DFT results

According to GGA-PBE, BaNi$_9$P$_5$ [P6$_3$/mmc] has a magnetic moment of 0.00 μB/atom.
At the r²SCAN level, NaPdFeF$_6$ [P4$_2$nm] shows a magnetic moment of 0.33 μB/atom.
According to TASK, MnS [Cmc2$_1$] has a magnetic moment of 0.00 μB/atom.
At the PBE+D3 level, LaCeBr$_6$ [P-6] (+3% uniaxial strain along [0001]) shows a magnetic moment of 0.12 μB/atom.
According to RPBE, SnReS$_3$Se [P3m1] has a magnetic moment of 0.15 μB/atom.
At the GGA-PBEsol level, β-Fe$_2$PO$_5$ [I4$_1$/amd] (+1% biaxial strain in the (001) plane) shows a magnetic moment of 0.00 μB/atom.
At the vdW-DF-C09 level, KRbCo$_2$O$_3$ [R-3m] (remark: not the ground state) shows a magnetic moment of 0.36 μB/atom.
In experiments on Fe3Sn (P63/mmc), the net moment is 1.7 μB/atom (at 2 K, by SQUID magnetometry, on a single crystal). According to LAK, D019 Fe3Sn [P63/mmc] (spins ferromagnetic) has a magnetic moment of 2.03 μB/atom.
At the BLYP level, MnFe$_2$Pt$_2$Co$_7$ [Pmm2] shows a magnetic moment of 1.71 μB/atom.
At the GGA-PBEsol level, AgFeAsCl [R3m] (on the lattice of AgNiAsCl) shows a magnetic moment of 0.26 μB/atom.
According to GGA-PBEsol, MgNd$_2$Cu$_2$ [P4/mbm] has a magnetic moment of 1.48 μB/atom.
According to PBE+U, Na$_6$Mn$_2$O$_7$ [Pc] has a magnetic moment of 0.40 μB/atom.
At the HSE level, In$_2$Mn$_2$N$_3$Cl$_3$ [P-6m2] (on the lattice of Y2Mn2N3Cl3) shows a magnetic moment of 0.76 μB/atom.
When Co (Fm-3m) is measured, the saturation moment per atom is 1.7 μB (fcc, bulk phase value). At the GGA-PBE level, Co [Fm-3m] shows a magnetic moment of 1.62 μB/atom.
According to GGA-PBEsol, MnFePdNi [Pmm2] has a magnetic moment of 1.80 μB/atom.
According to MS2, TiV$_3$O$_8$ [C2/m] (+0.75% shear strain between [100] and [010]) has a magnetic moment of 0.25 μB/atom.
According to PBE+U, EuPt$_5$Bi [R-3] has a magnetic moment of 0.97 μB/atom.
According to DFT-LDA, CrFePd6 [I4mm] (remark: doubtful: the run may have ended in a false, metastable or unconverged electronic or spin state) has a magnetic moment of 0.33 μB/atom.
At the HSE level, CrBr$_2$ [C2/m] (remark: not the ground state) shows a magnetic moment of 1.33 μB/atom.
At the GGA-PBE level, RuIr4Co3 [P2] (+2.25% shear strain between [001] and [010]) shows a magnetic moment of 0.59 μB/atom.
At the r²SCAN level, LiMnF4 [Pbcn] shows a magnetic moment of 0.67 μB/atom.
Experimentally, Fe0.25Ni0.75 (Pm-3m) has a saturation moment per atom of 1.22 μB (single crystal, 300 K, atomically ordered, volume magnetization). According to r²SCAN, FeNi3 [P4/mmm] has a magnetic moment of 1.24 μB/atom.
At the PBE+U level, Li$_6$EuAl$_6$ [C2/m] shows a magnetic moment of 0.00 μB/atom.
According to GGA-PBE, Mo3Fe3Al2C2 [P-4m2] has a magnetic moment of 0.51 μB/atom.
According to PBE+D3(BJ), the tungsten vanadium sulfide WVS4 [P-6m2] (+1% biaxial strain in the (0001) plane) has a magnetic moment of 0.13 μB/atom.
According to PBE+U, GdAsO$_4$ [I4$_1$/amd] has a magnetic moment of 1.17 μB/atom.
At the PBE+U level, Mg$_2$Mn$_9$GaO$_{16}$ [R3m] shows a magnetic moment of 1.36 μB/atom.
According to GGA-PBE, Nb$_2$TiVO$_8$ [C2/m] (+4.5% shear strain between [010] and [001]) has a magnetic moment of 0.22 μB/atom.
At the GGA-PBEsol level, Na$_2$CoGeO$_4$ [Pmn2$_1$] (+1% biaxial strain in the (100) plane) shows a magnetic moment of 0.38 μB/atom.
According to GGA-PBEsol, Mn$_2$FeTe$_3$ [R32] (-1.5% biaxial strain in the (0001) plane) has a magnetic moment of 1.61 μB/atom.
At the r²SCAN level, InMnF$_4$ [I4/mcm] shows a magnetic moment of 0.67 μB/atom.
At the GGA-PBE level, Co$_3$IrCr$_3$C$_7$ [Cmcm] shows a magnetic moment of 0.33 μB/atom.